Computed values

Compound	Space group	Case	Method	Remark	Magnetic moment [Bohr magnetons per atom]	observed
Ga₂CoSe₄	I4̄2m, #121	-0.75% biaxial strain in the (001) plane	TASK	-	0.00	-
Ag₃Co₄Ti	I4/mmm, #139	-	r²SCAN	doubtful	0.72	-
FeBiO₃	R3̄c, #167	-	revTPSS	-	0.80	FeBiO3 (perovskite): saturation moment per atom 0.01 μB (in a saturating field, 5 K, weak ferromagnetism of canted antiferromagnet, epitaxial film, SQUID magnetometry)
CrRbS₂	R3m, #160	-	PBEsol+SOC	-	0.75	-
Co₄GeSi	P4/mmm, #123	-	LDA	-	0.12	-
Cu₂NiFe	I4̄m2, #119	-	r²SCAN	-	0.97	-
spinel MgV2O4	Fd-3m	+0.8% uniaxial strain along [001]	r²SCAN	not the ground state	0.57	-
Re₂NiO₈	P3̄m1, #164	+1% biaxial strain in the (0001) plane	SCAN+rVV10	-	0.18	-
inverse Heusler CoFe₂Si	-	-	PBEsol	-	1.22	saturation moment per atom 1.22 μB (polycrystal, 5 K, SQUID magnetometry at 5 T)
PdTiTe₄	P3̄m1, #164	on the lattice of PtPdTe4	PBEsol	-	0.07	-
PdFe₃B₂	Fmm2, #42	-	BEEF-vdW	-	1.13	-
antiperovskite Co₄N	-	+3% biaxial strain in the (111) plane	r2SCAN+rVV10	-	1.35	-